First-principles data

Formula & Symmetry & System & Method & Remark & Computed E_gap [eV] & experimental value \\
\hline
face-centered cubic Au & - & +0.75% uniaxial strain along [111] & optB86b-vdW & - & 0.00 & unstrained Au (Fm-3m): band gap 0 eV (a metal, no gap) \\
KCdSbBrCl5 & P1 & - & r2SCAN & - & 3.65 & - \\
MoRuIrO₆ & P3m1 & +0.5% biaxial strain in the (0001) plane & LDA & - & 0.00 & - \\
Tl2BaSn2Te4 & C2/m & +3% uniaxial strain along [010], other dimensions held & LDA & - & 0.53 & - \\
Y6Ge3Se2S & C2/m & +1.5% biaxial strain in the (001) plane & PBEsol & - & 0.00 & - \\
RaMgPH & P3m1 & - & HSE06 & - & 2.68 & - \\
monoclinic Ga₂O₃ & - & +3% biaxial strain in the (010) plane & CAM-B3LYP & - & 6.89 & unstrained Ga2O3 (beta, monoclinic, C2/m): band gap 4.6 eV (powder, 300 K, diffuse reflectance) \\
ordered AlP₀.₅As₀.₂₅Sb₀.₂₅ & Amm2 & +0.75% biaxial strain in the (001) plane & M06-2X & - & 3.37 & - \\
ordered ScMoSn₀.₇₅Ge₀.₂₅ & I4mm & on the lattice of Sc4Nb4Sn3Ge & HSE06 & - & 0.00 & - \\
MoSiGe & P3212 & - & HSE06 & - & 0.49 & - \\
half-Heusler TaIrGe & - & +0.8% biaxial strain in the (110) plane & DD-PBE0 & - & 1.19 & unstrained TaIrGe (cubic half-Heusler (LiAlSi-type), F-43m): band gap 1.64 eV (ceramic, 300 K, UV-vis diffuse reflectance) \\
Zn₂SnO₄ & Imma & - & N12 & - & 0.47 & - \\
L12 CrPd₃ & Pm-3m & +6.75% shear strain between [110] and [001] & HSEsol & not the ground state & 0.00 & - \\
Na2YAsO4 & P2/m & - & r2SCAN & - & 1.71 & - \\
LaLuPt₂ & Amm2 & - & HSE06 & - & 0.00 & - \\
SnSi4 & C2/m & - & HSE06 & - & 0.75 & - \\